Computed values

Crystal  Space group  System  expt.  Theory  Remark  Result
ordered GaSe0.5S0.5  P-3m1  2D sheet, 3-layer stack  -  HSE06@PBE  doubtful  conduction band minimum below the vacuum level 3.73 eV
LiAg  P63/mmc  (10-10) surface, 7.6 Å film  -  PW91  -  electron work function 3.17 eV
HfSSe  P3m1  2D sheet, 3-layer stack  -  HSE06@PBE  -  calculated bandgap 1.40 eV
ordered Ge0.75Si0.25O2  C2  indium substituting for germanium (site 2 of 2), 1 of 6 replaced  -  DFT (LDA)  doubtful: it includes the strain energy of another functional's geometry  substitutional energy 3.27 eV
L10 AuCu  P4/mmm  (1 1 0) face, film 8.0 angstroms in thickness  -  DFT-PBE  -  electron work function 5.02 eV
ordered TaAs0.5P0.5  Imm2  (0 1 0) face, film 10.1 angstroms in thickness  -  optB88-vdW  -  density of states within about 0.2 eV of the Fermi energy 0.465 states/eV per atom
zinc germanium nitride  P3m1  neutral zinc on the germanium site, 36-atom supercell  -  DFT-r2SCAN  -  calculated E_LUMO − E_HOMO 0.000 eV
ordered Sn0.5Ge0.5O2  P21/c  -  -  HSE06@PBE  -  calculated smallest direct gap 2.848 eV
ordered Hf0.5Zr0.25Ti0.25S2  P2/m  -  -  PBE+D3(BJ)  -  lattice constant a 6.162 Å; lattice parameter b 3.558 Å; unit-cell edge length c 11.37 Å; mass per unit volume 5.013 g cm⁻³; nearest-neighbor distance averaged over all atoms 2.498 Å; β (conventional cell) 90.06 deg
AsBiBrNa  R3m  -  -  DFT (LDA)  -  conduction-band effective mass 0.33 mₑ
CdZnAl4O8  C2/m  -  -  DFT-PBE  -  volume per atom 10.4 Å3/atom
InMg2Sn  Cmmm  -  -  DFT-PBE  -  average distance d_avg from Mg to the 12 nearest atoms 3.235 Å
ordered AlTe0.25Se0.25S0.5  -  2D sheet  -  SCAN  doubtful  ionisation energy 5.60 eV
ordered Hf0.5Zr0.5Se2  C2/m  2D sheet, 1-layer-thick film  -  r²SCAN+rVV10  -  conduction band minimum below the vacuum level 5.10 eV
MnP-type nickel germanide  -  -  volume 13.40 Å³/atom (diffraction)  DFT-PBEsol  -  volume per atom 13.1 Å3/atom
r-boron nitride  -  -  BN (F-43m): volume 5.91 Å³/atom (diffraction)  rev-vdW-DF2  -  volume per atom 8.9 Å3/atom
Fe2PdPt  Pmmm  (1 1 0) face, film 8.7 angstroms in thickness  -  DFT-PBEsol  -  density of states within about 0.2 eV of the Fermi energy 0.892 states/eV per atom; electron spin polarization in an energy window around E_F -60.49 %
Tl  Im-3m  -  volume 29.25 Å³/atom (diffraction)  DFT-PBE  -  volume per atom 31.5 Å3/atom
As3Ga2In4P3  Cm  -  -  DFT-PBEsol  doubtful: the gap is so narrow that the bands may be inverted  hole conductivity effective mass (directional harmonic mean) 0.054 mₑ
BrCd2ClH2O2  P3m1  (11-20) face, film 3.7 angstroms in thickness  -  DFT-r2SCAN  -  calculated bandgap 3.94 eV
ordered TiPtGe0.5Si0.5  R3m  (11-20) face, film 8.3 angstroms in thickness  -  HSE03  doubtful: the step to a band edge, which was taken from another method's bands, may not hold here  calculated bandgap 0.26 eV
ordered Ga0.8Al0.2As  Imm2  -  -  DFT-PBE  -  E_form -0.37 eV/atom
Sn2Ge2Hf3SiO16  Pmm2  -  -  DFT-r2SCAN  -  volume per atom 11.1 Å3/atom
ordered Sc0.875In0.125N  C2/m  -  -  SevenNet-0 (machine-learned potential)  -  Hill-averaged shear modulus G_H 99.29 GPa; isotropic Young's modulus in the Voigt–Reuss–Hill (VRH) scheme 253.5 GPa
SeTeV  P-3m1  2D sheet, 3-layer stack  -  DFT-r2SCAN  -  electronic density of states at the Fermi level N(E_F) 0.110 states/eV per atom; electron spin polarization in an energy window around E_F 7.15 %; largest local magnetic moment (spin contribution) 1.109 Bohr magnetons
A15 GaMo3  -  lead substituting for gallium, 1 of 8 replaced  -  DFT-r2SCAN  -  lattice constant a 4.974 Å; average of the 12 shortest interatomic distances from the doping site 2.851 Å; relative change in mean atomic volume 1.733 %
TiSiGe  P2/c  neutral Ti-on-Si antisite, 24-atom cell  -  DFT-PBEsol  -  average outward breathing displacement of the defect's nearest neighbours 0.029 Å; maximum change in position of a host atom 0.141 Å
nickel  -  (0001) slab, t ≈ 12 Å, outermost Ni atoms replaced with Cu  -  DFT-PBEsol  -  nearest-neighbor distance averaged over all atoms 2.444 Å; separation of the outermost nuclei along the surface normal 10.12 Å; nearest-neighbour distance from a substitution site to the rest of the slab 2.490 Å
SeTeZr  P3m1  2D sheet, 3-layer stack  -  PBE+D3(BJ)  -  nearest-neighbor distance averaged over all atoms 2.751 Å; separation of the outermost nuclei along the surface normal 16.13 Å; average spacing between adjacent layers 6.355 Å
ordered Sr0.5Ca0.5RuO3  I-42m  -  -  DFT-PBEsol  -  density of states within about 0.4 eV of the Fermi energy 0.590 states/eV per atom; electron spin polarization in an energy window around E_F -19.18 %; largest local magnetic moment (spin contribution) 1.076 Bohr magnetons
Cd4S3Te3Zn2  C2  -  -  DFT (LDA)  -  E_mix (ref. Cd2ZnTe3 and Cd2ZnS3, both C2) 44.27 meV per atom
CrGaO3  R3c  neutral gallium on the chromium site, 40-atom supercell  -  DFT (LDA)  -  net spin magnetisation per cell 21 Bohr magnetons; largest local magnetic moment (spin contribution) 3.026 Bohr magnetons